{"compound": "CuSbTe", "space_group": "Pnma", "method": "HISS", "volume [Å³ per atom]": 28.5}
{"compound": "ZrAg3KSe4", "space_group": "P-43m", "method": "GAM", "remark": "without LO-TO splitting", "top optical phonon [cm⁻¹]": 248}
{"compound": "RuSi (ruthenium monosilicide)", "space_group": "P21/c", "measured": "RuSi (P213): band gap = 0.26 eV (electrical transport)", "method": "MS1", "calculated band gap [eV]": 0.00}
{"compound": "Cs2GeF6 (cesium hexafluorogermanate)", "space_group": "Fm-3m", "method": "DFT-LDA", "calculated smallest direct gap [eV]": 6.592}
{"compound": "ilmenite zinc metastannate", "method": "WC", "volume [Å³ per atom]": 11.4}
{"compound": "In4BPAs4", "space_group": "Imm2", "method": "r2SCAN meta-GGA", "density [g/cm³]": 5.394, "mean distance to the nearest neighbour [Å]": 2.493, "lattice constant a [Å]": 4.048, "lattice constant b [Å]": 4.069, "lattice constant c [Å]": 29.93, "mean distance from the B site to its 4 nearest neighbours [Å]": 2.274}
{"compound": "KBrF2", "space_group": "P63/mmc", "method": "r2SCAN meta-GGA", "static permittivity": 5.2}
{"compound": "Li2HgTe2", "space_group": "I4/mmm", "method": "r2SCAN meta-GGA", "hole mass (harmonic mean over directions) [m_e]": 0.486, "median energy of the optical transitions [eV]": 4.463}